According to PBE, monoclinic TeSe(100) surface in C2 (16.7 Å film) (remark: doubtful: it includes the strain energy of another functional's geometry) has a surface formation energy of 0.58 J m-2. Experiment gives PtSn4 (Ccce) a volume of 23.39 Å³/atom (diffraction). At the PBE level, PtSn4 in Ccce shows a V/N of 24.8 A^3/atom. At the r²SCAN level, WC-type TaN(11$\bar{2}$0) surface (7.3 Å film) shows a mean nearest-neighbor separation of 2.144 Å, a slab thickness d between the centres of the outermost atoms of 5.704 Å and a shortest interatomic distance d$_{min}$ of 2.055 Å. According to LDA, Pb$_{\mathrm{In}}$ in hexagonal InTe in P6$_3$/mmc (1 in 16) (remark: doubtful: it includes the strain energy of another functional's geometry) has a substitution energy E$_{sub}$ of 0.92 eV. At the PBE+D3(BJ) level, a sheet of Fe2SSe in P4mm (2 layers) (remark: doubtful) shows a computed energy band gap of 0.00 eV. According to PBEsol, B33 HfNi(001) surface (6.0 Å film) has a surface formation energy of 2.30 J m-2. According to PBEsol, monoclinic NaNiSe$_2$(001) surface in C2/c (7.3 Å film) has an E$_{vac}$ − E$_F$ of 4.73 eV. According to r²SCAN, matlockite-type BaFCl(100) surface in P4/nmm (10.9 Å film) has a computed energy band gap of 5.66 eV. According to PBE, the (010) surface of TiW in Cmmm (13.7 Å film) has a surface formation energy of 2.44 J m-2. Experiment gives ZrN (Fm-3m) a work function of 3.9 eV. At the LDA level, the (001) surface of rock-salt ZrN in Fm-3m (9.2 Å film) shows an E$_{vac}$ − E$_F$ of 2.35 eV. At the LDA level, cubic ordered InAs$_{0.25}$P$_{0.75}$ in P$\bar{4}$3m (remark: doubtful: it includes the strain energy of another functional's geometry) shows a ΔE$_{mix}$ vs. F$\bar{4}$3m InP and F$\bar{4}$3m InAs of 4.357 meV per atom. At the PBE level, Ta3TiC4 in Pm-3m (remark: doubtful) shows a D(E) averaged from about 0.4 eV below to about 0.4 eV above E$_F$ of 0.333 states/eV per atom.